Simulation summary

With r2SCAN+U, we obtain for Mg4VO5 (I4/m) (remark: without LO-TO splitting) a top zone-centre optical mode of 560 1/cm.

Calculations on ScSbTe(102) surface (Pnma, no. 62) with r2SCAN meta-GGA (remark: perhaps lowered by a distortion) yield a surface energy of 0.4 J/m^2.

Calculations on γ-Ni2SiO4 (temperature: 300, mass of: Si, mass: 72.6) with Boltzmann equation in the hybrid HSE06, with Si's mass set to 72.6 (remark: without scattering by spins) yield a lattice thermal conductivity along the b axis at 300 K from the Boltzmann transport equation in HSE06 with the atomic mass of one element changed of 27.52 W/m·K and a HSE06 phonon thermal conductivity in the c direction at 300 K from the Boltzmann transport equation with the mass of one atomic species changed of 27.52 W/m·K.

Calculations on AgMg2GaTe4 (I-42m, no. 121) with HSE06 with spin-orbit coupling where it matters, at 300 K yield a HSE06 electron DOS mass of 0.18 m_e.

Calculations on RbSc3Te4(0001) surface (P6_3/mmc, no. 194) with r2SCAN+rVV10 yield a work function Φ of 2.0 eV.

With r2SCAN meta-GGA, we obtain for Zr5Se4 (I4/m, no. 87) a bulk modulus B of 84 GPa.

With r2SCAN+rVV10, we obtain for ordered In0.75Al0.25Sb(210) surface (P-43m, no. 215) a surface energy of 0.5 J/m^2.

When Bi2Al4O9 (Pbam) is measured, the density is 6220 kg/m³. Calculations on Bi2Al4O9 (Pbam) with r2SCAN meta-GGA yield a density of 6.21 g/cm^3, a decomposition energy ΔEd (compound minus competing phases) of -27 meV per atom and a cohesive energy Ec of 5.63 eV/atom.

Calculations on ordered Mg0.5Zn0.5Te (P-4m2, no. 115) with r2SCAN+rVV10 with independent particles and HSE06's gap yield a polarization anisotropy of the absorption onset of 0.04 eV, a high-frequency dielectric constant ε∞ in the independent-particle approximation of 6.18, a theoretical maximum solar cell efficiency for a film 500 nm thick of 10.4 % and an absorption coefficient at 589 nm of 0.00 per μm.

With r2SCAN meta-GGA, we obtain for the (001) surface of Cs2Mg3SnP4 (Ibam) a surface energy of 0.3 J/m^2.

Calculations on La4O4S3 (Amm2, no. 38) with r2SCAN meta-GGA yield a volume per atom of 20 A^3/atom.

With r2SCAN meta-GGA, we obtain for AgCuAl2Se4(001) surface (I-42m, no. 121) a surface energy of 0.3 J/m^2.

Calculations on Y2Hf2N3 (R-3m, no. 166) with r2SCAN meta-GGA yield a volume per atom of 15 A^3/atom.

With r2SCAN meta-GGA, we obtain for Ti5CoSb2 (I4/mcm, no. 140) an elastic shear modulus of 57 GPa and a Young's modulus of elasticity of 148 GPa.

Calculations on Cu2ZnGeSeS3 (Cm) with r2SCAN meta-GGA yield a density of 4.74 g/cm^3, a decomposition energy ΔEd (compound minus competing phases) of 11 meV per atom and a cohesive energy Ec of 3.59 eV/atom.

Calculations on Sr2ZnMoO6 (P21/c) with r2SCAN meta-GGA yield a lattice thermal conductivity along the a axis at 300 K from the Boltzmann transport equation with r2SCAN of 2.33 W/m·K, a lattice contribution to the thermal conductivity along b at 300 K (Boltzmann transport, r2SCAN meta-GGA) of 2.36 W/m·K, a κL along c at 300 K (r2SCAN-BTE) of 2.29 W/m·K, a phonon mean free path at 50% cumulative lattice thermal conductivity at 300 K (BTE, r2SCAN) of 5.3 nm, an isotopically pure average lattice thermal conductivity at 300 K (r2SCAN, BTE) of 2.30 W/m·K and a r2SCAN BTE 4ph share of heat-carrying phonon scattering at T = 300 K of 13.9 %.

Calculations on Ac2Ga2Te(01-18) surface (R-3m, no. 166) with r2SCAN+rVV10 yield a surface energy of 1.0 J/m^2.

Calculations on Sr4Ag3Zn (Pmm2, no. 25) with r2SCAN meta-GGA yield a total magnetic moment per atom of 0.0 Bohr magnetons per atom.

With r2SCAN meta-GGA, we obtain for CrRh3(221) surface (Pm-3m, no. 221) a surface energy of 2.4 J/m^2.

With DFT-LDA, we obtain for the (310) surface of Ti3PbC (Pm-3m) a surface energy of 2.1 J/m^2.

Experimentally, SrCl2 (Fm-3m) has a band gap of 7.5 eV (Cl K and L2). Calculations on cubic SrCl2 with HSE06 hybrid DFT yield a theoretical minimum direct energy gap of 6.82 eV.

With r2SCAN meta-GGA, we obtain for the (010) surface of Ti3CuO (Cmcm) a work function Φ of 3.8 eV.

Calculations on ScTi4S8 (R-3m) with r2SCAN meta-GGA yield a fraction of the positive contribution to thermal expansion canceled by modes with negative Grüneisen parameters at 300 K (r2SCAN) of 0.00 % and a mean linear thermal expansion coefficient at 300 K within the full quasi-harmonic approximation (r2SCAN) of 13.9 10⁻⁶/K.

Calculations on Ta3SiN2 (P6_3/mmc, no. 194) with r2SCAN meta-GGA yield a total magnetic moment per atom of 0.0 Bohr magnetons per atom.

Calculations on PbBiO2Br (I4mm, no. 107) with HSE06 with spin-orbit coupling yield a HSE06+SOC band gap of 2.33 eV.

With r2SCAN+U, we obtain for NaYMnWO6 (P2_1, no. 4) (remark: without LO-TO splitting) a top zone-centre optical mode of 825 1/cm.

Experiment gives Sb2Te3 (R-3m) a band gap of 0.26 eV (rhombohedral tetradymite-type, 4.2 K, tunnelling spectroscopy) and a density of 6.44 g/cm³ (tetradymite). With HSE06+D3, we obtain for Sb2Te3 (R-3m) a theoretical minimum direct energy gap of 0.20 eV, a theoretical fundamental gap including spin–orbit effects of 0.16 eV, a density of 6.84 g/cm^3 and a decomposition energy ΔEd (compound minus competing phases) of -34 meV per atom.

Calculations on SrNi2Ge2(103) surface (I4/mmm, no. 139) (nonmagnetic calculation) with r2SCAN meta-GGA yield a surface energy of 0.9 J/m^2.

Calculations on Gd2CuO4 (I4/mmm, no. 139) with an independent-particle absorption spectrum (r2SCAN+U) yield a theoretical maximum solar cell efficiency for a film 100 nm thick of 10.2 %.

With a photodiode's simulation (drift-diffusion, with HSE06's gap and carriers and r2SCAN's spectrum), we obtain for zinc-blende GeSi (F-43m) a bandwidth-efficiency product of 0.00 GHz and a photodiode quantum efficiency (QE) at 940 nm of 0.00 %.

Calculations on Pb4TiO6 (Cc, no. 9) with r2SCAN meta-GGA yield a total magnetic moment per atom of 0.0 Bohr magnetons per atom.

Experimentally, MgSeO3 (phase not stated) has a formation enthalpy of -900.34 kJ/mol (298.15 K, solution calorimetry). With r2SCAN meta-GGA, we obtain for MgSeO3 (R-3, no. 148) a ΔEf of -1.8 eV/atom.